formula; symmetry; case; method; remark; result; measured
Sr3HfFe2O9; P4/mmm; -; TM; -; calculated band-gap energy 0.00 eV; -
Ge4Se3Te; Pm; -0.8% uniaxial strain along [010]; evGW@r2SCAN; -; calculated band-gap energy 1.03 eV; -
C12H6Se6; C2/c; at 2 GPa; PET-OMat-S+D3(BJ) (machine-learned potential); -; cell volume per atom 12.9 Å³/atom; C12H6Se6 (C2/c) at ambient pressure: volume = 16.01 Å³/atom (295 K, diffraction)
diindium trioxide (In2O3); Cmc21; +3% biaxial strain parallel to (001), zero out-of-plane strain; PBEsol; doubtful; orientationally averaged effective hole mass (harmonic average) 2.737 m_e; -
HgZnSeTe; Pmn21; -1% uniaxial deformation along [100]; r²SCAN; -; "first-shell Hg bond distance (max.) 2.813 angstrom; average transverse strain 0.317 %"; -
GaAlBP3; Cm; on the lattice of GaAlBAs3; r²SCAN; -; effective mass of electrons 0.31 m_e; -
GaAl2P3; P3m1; -0.8% uniaxial deformation along [0001]; MACE-MPA-0 (machine-learned potential); -; lowest optical-branch frequency at the BZ center (negative for an imaginary mode) 81.69 cm^-1; -
In2BiS; P4/mmm; -; GAM; -; lowest optical-branch frequency at the BZ center (negative for an imaginary mode) -109.2 cm^-1; -
Ge5S3Se6Te; P3m1; -; HSE06; -; density of electronic states g(E) within roughly 0.4 eV on either side of the Fermi level 0.187 states/eV per atom; -
Co8Pt; I4/mmm; +0.5% uniaxial deformation along [110]; PBEsol; -; magnetic moment per atom 1.50 Bohr magnetons per atom; -
hafnon (hafnium(IV) silicate); -; -0.75% uniaxial deformation along [110]; PBEsol; doubtful; effective mass of electrons 1.56 m_e; -
KNiO6I; P312; +2.4% uniaxial strain along [0001]; HSE06; doubtful: two programs disagree under PBEsol; median optical excitation energy 6.430 eV; -
InAlTeSe2; Cm; lattice fixed to that of InAlTeS2; HSE06+D3(BJ); -; calculated band-gap energy 1.16 eV; -
Hf3V4N7; C2/m; lattice fixed to that of Hf3Nb4N7; PBEsol+DMFT; -; "largest long-lived d-shell local moment in the paramagnetic state 0.256 μ_B; largest unscreened (instantaneous) d-shell local moment 1.757 μ_B; quasiparticle mass enhancement 1.441"; -
In3Al2P3Sb2; Imm2; -1% uniaxial deformation along [100]; r²SCAN; -; "first-shell Al bond distance (max.) 2.636 angstrom; average transverse strain 0.270 %"; -
Sr2Pd4As3Pb; P-4m2; -; PET-MAD-S 1.6 (machine-learned potential); without LO-TO splitting; highest optical phonon frequency at Γ 218 cm^-1; -